Computed values

compound  space group  system  experiment  functional  computed E_gap [eV]
TiSn₂O₄  #55  non-spin-polarized  TiSn2O4 (P42/mbc): band gap 1.5 eV (powder, surface photovoltage spectroscopy)  r²SCAN+rVV10  0.9
calcite LuBO₃  #167  -  -  DFT (r2SCAN)  5.7